Computed values

Formula & Symmetry & Case & Functional & Remark & Result & measured \\
\hline
phenanthrene (C$_{14}$H$_{10}$) & - & at 1.5 gigapascals & HSE06+D3(BJ) & - & calculated E$_{g}$^dir 3.474 eV & - \\
BaCa$_{2}$InO$_{4}$F & I4/mcm & - & DD-r2SCANH & - & calculated E$_{g}$^dir 6.030 eV & - \\
C$_{6}$H$_{8}$As$_{2}$ & P2$_{1}$/c & at 2 gigapascals & HSE06+D3(BJ) & - & calculated E$_{g}$^dir 1.602 eV; direction-averaged hole mass m$_{h}$ (harmonic mean) 0.415 m_0 & - \\
stannic oxide (SnO$_{2}$) & P2$_{1}$/c & - & SG4 & - & calculated E$_{g}$^dir 0.617 eV & SnO2 (tetragonal, P42/mnm): band gap = 3.6 eV \\
orthorhombic antimony(III) sulfide & - & ε_[001] = +1.5%, uniaxial & r2SCAN+D3(BJ) & - & calculated E$_{g}$^dir 1.606 eV & unstrained Sb2S3 (Pnma): smallest direct gap = 1.72 eV (single crystal, direct, optical absorption) \\
ordered ZnS$_{0.5}$Te$_{0.5}$ & I$\bar{4}$2d & - & HSE06 & - & calculated E$_{g}$^dir 2.499 eV & - \\
Pb$_{3}$HgSTe$_{3}$ & R3m & - & HSEsol & - & calculated E$_{g}$^dir 0.927 eV & - \\
21H-carborundum & P3m1 & (0001)-plane biaxial strain: -1% & HSE06 & - & calculated E$_{g}$^dir 3.705 eV; ΔE vs. the undeformed cell 4.137 meV per atom; average in-plane stress (σ$_{xx}$ + σ$_{yy}$)/2 (tensile > 0) -6.568 GPa & unstrained SiC (3C, F-43m): smallest direct gap = 6.0 eV (298 K) \\
MgCdZn2TeSe3 & Pm & - & HSE06 & - & calculated E$_{g}$^dir 1.303 eV & - \\
ZnN2O6 & Pa-3 & -1.6% uniaxial strain along [110] & LDA & - & calculated E$_{g}$^dir 3.329 eV & - \\
Mg$_{5}$ZnSSe$_{5}$ & R3 & - & GW (G0W0@r2SCAN) & - & calculated E$_{g}$^dir 4.245 eV & - \\
ordered GeSe$_{0.25}$Te$_{0.75}$ & Pm & ε_[100] = +0.8%, uniaxial & rev-vdW-DF2 & - & calculated E$_{g}$^dir 0.499 eV & - \\
TiSn$_{2}$S$_{6}$ & P$\bar{3}$1m & - & r2SCAN+rVV10 & - & calculated E$_{g}$^dir 0.563 eV & - \\
tetragonal InTe & I4/mcm & +0.8% uniaxial strain along [001] & HSE06 & - & calculated E$_{g}$^dir 0.400 eV; median of the energy distribution of optical transitions 3.381 eV & unstrained InTe (I4/mcm): band gap = 0.22 eV (polycrystal, optical absorption) \\
Cd$_{2}$Al$_{2}$Se$_{3}$Te$_{2}$ & P$\bar{3}$m1 & (0001)-plane biaxial strain: -3% & r2SCAN0 & - & calculated E$_{g}$^dir 2.730 eV & - \\
Li$_{2}$PbSnS$_{2}$Se$_{2}$ & P2 & (001)-plane biaxial strain: +0.75% & HSE06 & - & calculated E$_{g}$^dir 2.843 eV; ΔE vs. the undeformed cell 0.358 meV per atom; average in-plane stress (σ$_{xx}$ + σ$_{yy}$)/2 (tensile > 0) 0.395 GPa & - \\
CdZn$_{2}$Se$_{3}$ & P3m1 & - & HSE06 & - & calculated E$_{g}$^dir 1.723 eV & - \\
SrAgAsS$_{4}$ & I$\bar{4}$ & using the BaAgAsS$_{4}$ cell parameters & r2SCANh & - & calculated E$_{g}$^dir 2.918 eV & - \\
ordered HgGe$_{0.5}$Si$_{0.5}$P$_{2}$ & I$\bar{4}$ & - & PBE0 & - & calculated E$_{g}$^dir 2.091 eV & - \\
Ag$_{2}$HfSO$_{6}$ & R3 & - & PBEsol & - & calculated E$_{g}$^dir 0.721 eV & - \\
Pd2TeSeO6 & Cm & - & QSGW & - & calculated E$_{g}$^dir 3.386 eV & - \\
C8H12S4 & P-1 & - & mBEEF & - & calculated E$_{g}$^dir 1.915 eV & - \\
BeCu2ZrS4 & I-42m & - & HSE06 & - & calculated E$_{g}$^dir 2.333 eV & - \\
strontium indium oxide (SrIn$_{2}$O$_{4}$) & Ama2 & (001)-plane biaxial strain: -0.75% & HSE06 & - & calculated E$_{g}$^dir 2.791 eV & unstrained SrIn2O4 (tunnel structure, Pnma): band gap = 3.6 eV \\
CsScTe$_{2}$ & P6$_{3}$/mmc & using the RbScTe$_{2}$ cell parameters & HSE06 & - & calculated E$_{g}$^dir 2.401 eV; direction-averaged hole mass m$_{h}$ (harmonic mean) 0.372 m_0 & - \\
zinc-blende ZnSe & F-43m & - & HSE06 & - & calculated E$_{g}$^dir 2.502 eV & band gap = 2.6 eV (cubic) \\
MgAg2SnSe4 & I-42m & - & TASK & - & calculated E$_{g}$^dir 1.014 eV & - \\
ordered Ba$_{0.75}$Sr$_{0.25}$NiO$_{2}$ & Imm2 & ε_[001] = +1%, uniaxial & AM05 & doubtful: the gap is so narrow that the bands may be crossed or inverted & calculated E$_{g}$^dir 0.143 eV & - \\
C$_{8}$H$_{12}$O$_{4}$ & P$\bar{1}$ & at 6 gigapascals & DD-r2SCANH & - & calculated E$_{g}$^dir 6.802 eV & - \\
2H-MoTe2 & P63/mmc & -0.75% biaxial strain in the (11-20) plane & HSE06 & - & calculated E$_{g}$^dir 1.411 eV; direction-averaged hole mass m$_{h}$ (harmonic mean) 1.181 m_0 & MoTe2 (P63/mmc): smallest direct gap = 1.06 eV (roughly, as the A exciton's energy, at an unstated temperature, by spectroscopic ellipsometry, on exfoliated multilayer flakes) \\
BaAg$_{2}$GeSe$_{4}$ & I$\bar{4}$2m & - & r2SCAN & - & calculated E$_{g}$^dir 0.835 eV & BaAg2GeSe4 (orthorhombic, I222): band gap = 1.57 eV \\
RbAuF$_{6}$ & R$\bar{3}$m & - & ωB97X & - & calculated E$_{g}$^dir 9.841 eV & - \\